Calculated properties

(100)-oriented epsilon-Ti2N surface, 5.0 Å film
functional: r2SCAN
work function: 3.4 eV

titanium tin tantalum sulfide (TiSnTaS6) (space group R3, no. 146), 2D slab, 1 layer
functional: rev-vdW-DF2
remark: doubtful
work function: 5.9 eV

hafnium niobium sulfide (HfNbS4) (space group P2/m, no. 10), 2D slab, 2 layers
functional: PBEsol
work function: 5.5 eV

tin copper oxide (SnCuO2) (space group P4mm, no. 99), 2D slab, 2 layers
functional: PBE+D3(BJ)
remark: doubtful
work function: 5.2 eV

hafnium silicide (HfSi), (001) thin film, about 8 Å thick, with Pt for the outermost Hf
functional: PBEsol
work function: 4.9 eV

(010)-oriented BaPSe3 surface (space group P2_1/c, no. 14), 12.2 Å film
functional: PBEsol
work function: 4.3 eV

copper tin oxide (CuSn3O4) (space group I4mm, no. 107), 2D slab, 1 layer
functional: LDA
remark: doubtful
work function: 4.8 eV

(110)-oriented B2 CuZn surface, 6.2 Å film
functional: optB88-vdW
work function: 4.4 eV

4H-NbSe2 (space group P-6m2, no. 187), 2D slab, 1 layer
functional: PBE+D3(BJ)
work function: 5.5 eV
experiment: NbSe2 (P63/mmc): work function 5.9 eV

(11-20)-oriented AlB2-type MoB2 surface, 6.0 Å film
functional: PBEsol
work function: 5.4 eV

Cr (space group Im-3m), (111) surface, 6.5 Å film
functional: WC
work function: 4.3 eV
experiment: Cr (Im-3m): work function 4.5 eV (approximate)

WMo2 (space group P-3m1), (10-10) surface, 7.6 Å film
functional: PBE
work function: 4.1 eV

titanium silicide (TiSi), (010) thin film, about 8 Å thick, with Hf for the outermost Ti
functional: AM05
work function: 3.1 eV

vanadium tungsten silicide (VW2Si6) (space group Fmmm, no. 69), (001) facet, 6.8 Å film
functional: RPBE
work function: 4.3 eV

(001)-oriented Na surface (space group Pm-3n, no. 223), 14.1 Å film
functional: PBE
work function: 2.6 eV
experiment: Na (bcc, Im-3m): work function 2.75 eV

Mn-Fe compound MnFe2 (space group Fmmm, no. 69), (001) facet, 5.9 Å film
functional: PBE
work function: 4.6 eV

(001)-oriented body-centered cubic Mo surface, 6.3 Å film
functional: PBE
work function: 3.8 eV
experiment: work function 4.4 eV (single crystal, (001) face)

tungsten molybdenum oxide (WMoO6) (space group Amm2, no. 38), 2D slab, 2 layers
functional: vdW-DF2
remark: doubtful
work function: 8.0 eV

Zr2Se3Te (space group Cm, no. 8), 2D slab, 1 layer
functional: PBE+D3(BJ)
work function: 5.0 eV

(0001)-oriented Zr3CN surface (space group R-3, no. 148), 10.5 Å film
functional: PBEsol
work function: 4.6 eV

(10-10)-oriented hexagonal close-packed Pb surface, 14.9 Å film
functional: rev-vdW-DF2
work function: 4.0 eV
experiment: Pb (Fm-3m): work function 4.3 eV (photoelectric effect)

Ta2CS, (11-20) film, about 8 Å thick (on the ordered crystal's own axes)
functional: PBEsol
work function: 4.1 eV

(010)-oriented Ta3CN2 surface (space group Amm2, no. 38), 18.3 Å film
functional: WC
work function: 4.3 eV

(0001)-oriented hcp Ag surface (space group P6_3/mmc, no. 194), 4.8 Å film
functional: PW91
work function: 4.5 eV
experiment: Ag (fcc, Fm-3m): work function 4.31 eV (thermionic)